{"formula": "orthorhombic CuZrMg2", "sg": "Cmcm", "xc": "GGA-PBEsol", "heat of formation [eV/atom]": 0.01}
{"formula": "orthorhombic Pb3BeS3Se", "sg": "Pmmm", "xc": "GGA-PBEsol", "density of states N(E) averaged over approximately EF ± 0.2 eV [states/eV per atom]": 0.113}
{"formula": "monoclinic UBa2P2O10", "sg": "C2/m", "xc": "HISS", "V/N [Å^3/atom]": 15.7, "experiment": "volume 15.35 Å³/atom (293 K, diffraction)"}
{"formula": "orthorhombic MoTi2Ge2Si4", "sg": "C222", "xc": "LDA", "density of states N(E) averaged over approximately EF ± 0.2 eV [states/eV per atom]": 0.308}
{"formula": "tetragonal ordered CuGa0.5Al0.5S2", "sg": "I-4", "case": "uniaxial [110] strain of -1.5%", "xc": "GGA-PBEsol", "reciprocal of the direction-averaged inverse hole effective mass [m₀]": 0.505, "strain energy [meV per atom]": 1.369, "uniaxial stress (tension positive) [GPa]": -1.536}
{"formula": "orthorhombic Pb2GaAu2", "sg": "Cmc21", "case": "uniaxial [100] strain of -2.25%", "xc": "r²SCAN", "distance from Ga to its farthest first-shell neighbor [Å]": 3.430, "mean transverse strain ε_trans [%]": 1.121}
{"formula": "trigonal YGaN2", "sg": "P-3m1", "xc": "SCAN+rVV10", "effective mass of electrons [m₀]": 0.23}
{"formula": "monoclinic AgLa2As2O", "sg": "C2/m", "case": "uniaxial [001] strain of +1.6%", "xc": "HSE", "a-axis lattice constant [Å]": 15.51, "cell length b [Å]": 4.363, "c-axis length [Å]": 11.21, "ρ [g/cc]": 6.778, "mean nearest-neighbor separation [Å]": 2.489, "smallest first-neighbour distance of lanthanum [Å]": 2.376}
{"formula": "monoclinic Pd3Si4", "sg": "C2/m", "case": "ε_biax = +2% in the (001) plane, all other strains zero", "xc": "PET-OMat-S (machine-learned potential)", "strain energy [meV per atom]": 10.88, "half-trace of the in-plane stress tensor (compression negative) [GPa]": 5.188}
{"formula": "MnCu3Te2Se2", "sg": "Cmm2", "xc": "GGA-PBEsol", "heat of formation [eV/atom]": -0.16}
{"formula": "trigonal PbSrH2O2ClBr", "sg": "P3m1", "case": "under uniaxial strain of +1.6% in the [11-20] direction, other dimensions fixed", "xc": "r²SCAN", "calculated electronic band gap [eV]": 3.44}
{"formula": "orthorhombic ZnMg3CsSbAs2", "sg": "Pmm2", "xc": "PET-OMat-S (machine-learned potential)", "V/N [Å^3/atom]": 28.6}
{"formula": "CdCl2", "case": "free-standing 2D crystal", "xc": "PET-MAD-S 1.6 (machine-learned potential)", "heat of formation [eV/atom]": -1.37}
{"formula": "tetragonal Zn2CoMn", "sg": "I4/mmm", "case": "P = 9 GPa", "xc": "LDA", "orbital magnetic moment μL of the most magnetic species [μ_B]": 0.029}
{"formula": "tetragonal GaNiCoTa", "sg": "P-42m", "xc": "r²SCAN", "remark": "doubtful: it includes the strain energy of another functional's geometry", "heat of formation [eV/atom]": -0.34}
{"formula": "Na2YLaO4", "sg": "P2/m", "xc": "HSE", "remark": "doubtful: it includes the strain energy of another functional's geometry", "heat of formation [eV/atom]": -2.82}